Computed values

compound  symmetry  case  method  remark  result  observed
NbW3Se8  Pmm2  point defect Bi_W (site 3 of 3), 1 in 6  PBE+D3(BJ)  -  lattice constant a 3.419 Å; lattice constant b 12.45 Å; lattice constant c 5.925 Å; mean distance from the doped site to its 6 nearest neighbours 2.768 Å; change in volume per atom 4.861 %  -
Ca3Cu2O4Cl2(101) surface  I4/mmm  3.8 Å film  SevenNet-l3i5 (machine-learned potential)  -  surface energy 0.67 J/m²  -
V2HfTa2C5(010) surface  Immm  8.8 Å film  PBEsol  -  surface energy 1.57 J/m²  -
D019 Fe3Ga  -  -  PBEsol  -  lattice constant a 5.094 Å; lattice constant c 4.111 Å; density 8.529 g/cm³; mean distance to the nearest neighbour 2.469 Å; shortest distance between two atoms 2.442 Å  -
ordered W0.5Mo0.5GeSi  Amm2  -  PBE  -  lattice constant a 4.640 Å; lattice constant b 4.648 Å; lattice constant c 8.075 Å; density 9.176 g/cm³; mean distance to the nearest neighbour 2.647 Å; shortest distance between two atoms 2.642 Å  -
ordered Li2Si1.5Ge0.5O5  P1  -  WC  doubtful  hole mass (harmonic mean over directions) 3.464 m_e  -
Zn3S2Se(11-20) surface  P3m1  5.8 Å film  PET-OMat-S (machine-learned potential)  -  surface energy 0.39 J/m²  -
Co3Ag3Sn2  Pmm2  -  PET-OMat-S (machine-learned potential)  -  shear modulus (Hill average) 23.38 GPa; Young's modulus (Hill average) 64.29 GPa; highest zone-centre vibration of the computed cell 194.5 cm⁻¹; Poisson's ratio (Hill average) 0.375; longitudinal speed of sound in a polycrystal 3.524 km/s; transverse speed of sound in a polycrystal 1.578 km/s  -
ScHf5  P-62m  point defect Zr_Sc, 1 in 6  r2SCAN  -  density of states within about 0.4 eV of the Fermi level 0.716 states/eV per atom  -
PdNb2S6  C2/m  -  LDA  -  density of states within about 0.2 eV of the Fermi level 0.163 states/eV per atom  -
H4CdZnO4  P2/m  sheet, 2 layers  LDA  -  electron affinity 2.18 eV  -
Ge2SiC(11-20) surface  P3m1  7.2 Å film  PBE  -  surface energy 0.61 J/m²  -
ordered Hf0.4Ti0.6N  Immm  point defect Se_N (next to 6 Ti), 10% Se  LAK  -  density of states within about 0.4 eV of the Fermi level 0.373 states/eV per atom  -
ZnSiO3  R3c  -  rigid-ion Morse (force field)  -  volume 8.9 Å³ per atom  ZnSiO3 (C2/c): volume 11.05 Å³/atom (diffraction)
PbCdSeTe  R3m  point defect As_Te, under +3% of biaxial strain in the (0001) plane (on the ordered crystal's own axes), 1 in 7  PET-OMat-S (machine-learned potential)  -  substitution energy 1.15 eV  -
ScInAl2S6  R3  point defect Hg_Al (site 2 of 2), 12.5% Hg  r2SCAN  -  net spin moment of the cell 0.996 μB; largest spin moment on one atom 0.095 μB  -
Ge2NBr  Pmn21  -  LDA  -  electron effective mass 0.47 electron masses  -
ordered Al0.5InGa0.5NAs  P2  -  MACE-MPA-0 (machine-learned potential)  -  formation energy -0.18 eV per atom  -
ThRhGa  P-62m  -  r2SCAN  -  density 11.03 g/cm³; mean distance to the nearest neighbour 2.794 Å; lattice constant a 7.182 Å; lattice constant c 4.093 Å; mean distance from Ga to its 6 nearest neighbours 2.789 Å  a = 7.214, c = 4.044 Å (Fe2P type)
ordered Ga0.25Al0.75  C2/m  point defect Zn_Ga, 1 in 9  PBE  -  lattice constant a 9.541 Å; lattice constant b 2.868 Å; lattice constant c 5.018 Å; mean distance from the doped site to its 12 nearest neighbours 2.863 Å; change in volume per atom -0.446 %  -
ordered W0.5Mo0.5SSe  Cm  sheet, 1 layer  HSE06@PBE  doubtful  electron affinity 3.19 eV  -
Sr2F3Cl  R3m  -  PBEsol+D3(BJ)  -  calculated smallest direct gap 6.105 eV  -
ordered PbZr0.5Ti0.5O3  Amm2  neutral point defect Li_i, 30-atom cell  PBE  -  largest shift of a host atom 0.311 Å  -
Al6P3Sb2As  C2  -  RPBE+D3  -  calculated band gap 0.93 eV  -